Q: What does PET-MAD-S 1.6 (machine-learned potential) give for HfZrN2 (P-6m2)?
A: The ΔEf is -1.9 eV per atom.

Q: What does SevenNet-0+D3(BJ) (machine-learned potential) give for CdI2-type magnesium diiodide (P-3m1)?
A: The ΔEf is -1.4 eV per atom.
Experiment gives it a formation enthalpy of -1.25 eV/atom (298 K).

Task: estimate the optB88-vdW result for Y2TiAlO6 (P4/mmm) (remark: doubtful: it includes the strain energy of another functional's geometry).
Answer: ΔEf -3.4 eV per atom

Task: estimate the PBEsol result for CuSbS2 (R-3m) (remark: doubtful: it includes the strain energy of another functional's geometry).
Answer: ΔEf -0.2 eV per atom
When CuSbS2 (Pnma) is measured, the formation enthalpy is -126.9 kJ/mol, or -0.3288 eV/atom (powder, 298 K, EMF with a Cu+ solid electrolyte).

Task: estimate the PBE result for Al3As2Bi (P3m1).
Answer: ΔEf -0.2 eV per atom

Task: estimate the PBEsol result for LaZrCoAu (Amm2).
Answer: ΔEf -0.3 eV per atom

Task: estimate the MACE-MPA-0 (machine-learned potential) result for ordered Hf0.25Zr0.25Ti0.5O2 (P2).
Answer: ΔEf -3.4 eV per atom

Q: What does PBE+U give for Mn3ZnCr8O16 (C222)?
A: The ΔEf is -2.3 eV per atom.

Q: What does MACE-MPA-0 (machine-learned potential) give for Al3AsSb2 (P3m1)?
A: The ΔEf is -0.2 eV per atom.

Q: What does PET-OMat-S (machine-learned potential) give for Fe3Ag3Se4 (Cm)?
A: The ΔEf is 0.0 eV per atom.

Task: estimate the revPBE result for PtNi3GeSi (P3m1) (remark: doubtful: it includes the strain energy of another functional's geometry).
Answer: ΔEf -0.3 eV per atom

Q: What does PBEsol give for ScAuGa (P63mc) (remark: doubtful: it includes the strain energy of another functional's geometry)?
A: The ΔEf is -0.8 eV per atom.